Simulation summary

Task: estimate the r²SCAN result for Ra2Pa2O7 (Fd-3m) (face: (0 0 1)).
Answer: (001) surface energy (lowest-energy termination) 0.74 J/m2

Q: What does PBEsol give for ZnS (P6_422)?
A: The ionisation energy of a hydrogen-like donor is 9.8 meV, the effective Bohr radius of a hydrogenic donor is 49.5 Å and the static relative permittivity ε_r screening a point charge is 14.8.

Q: What does r²SCAN give for NiZr2N3 (P2_1/m)?
A: The ρ is 6.01 g/cc, the signed distance to the hull of all other phases (positive above) is 77 meV atom⁻¹ and the E_coh is 6.40 eV/atom.

Q: What does GW (G0W0@r²SCAN) give for InGa2S4 (Imm2) (start: r²SCAN)?
A: The calculated band gap is 3.32 eV.

Task: estimate the r²SCAN result for Co4Ga3Ge (Im-3m).
Answer: elastic shear modulus 83 GPa and Young's modulus (Y) 217 GPa

Q: What does r²SCAN give for YPaO4 (I4_1/amd)?
A: The heat of formation is -4.02 eV/atom.

Task: estimate the HSE06 result for Hf3ZrO8 (P1).
Answer: calculated smallest direct gap 6.05 eV and calculated E_g (with SOC) 5.76 eV

Q: What does r²SCAN give for Y3BiO7 (Cmcm)?
A: The bulk modulus is 157 GPa.

Q: What does RPBE give for double perovskite Sr2NdTaO6(100)?
A: The energy of adsorption of H2O (GGA-RPBE) is -0.51 eV.

Task: estimate the r²SCAN result for Ir15Ga16 (R-3m).
Answer: elastic shear modulus 77 GPa and Young's modulus (Y) 207 GPa

Experimentally, CrN (NaCl type, Fm-3m) has a cohesive energy of 5.14 eV per atom. Experimentally, CrN (cubic, Fm-3m) has a density of 6.14 g/cm³ (theoretical).
Task: estimate the r²SCAN result for CrN (P-6m2) (non-spin-polarized).
Answer: ρ 6.92 g/cc, E_coh 4.62 eV/atom and N(E_F) 0.724 per eV per atom

Task: estimate the a learned potential, on a structure that the potential relaxed and DFT didn't result for KW5ReNTe7 (P1).
Answer: equilibrium volume V_0 from ML force field relaxation only (no DFT relaxation) 24.34 Å³/atom, E_f (MLIP energy and geometry, not DFT-relaxed) -0.128 eV/atom and MLP-predicted formation energy with respect to competing phases for a structure relaxed by the MLP only, without DFT 142 meV atom⁻¹

When Lu2Ge2O7 (P41212) is measured, the volume is 12.43 Å³/atom (diffraction).
Q: What does r²SCAN give for pyrochlore Lu2Ge2O7 (Fd-3m)?
A: The atomic volume is 10.8 Å³/atom.

Task: estimate the r²SCAN result for CrVS3 (P2_1/m).
Answer: net magnetization 0.00 μ_B/atom

Task: estimate the r²SCAN result for BePtBr6 (C222_1).
Answer: heat of formation -0.62 eV/atom

Q: What does r²SCAN give for Fe2Co3NiCuTe (R-3m) (remark: the magnetic order is undecided)?
A: The net magnetization is 1.44 μ_B/atom.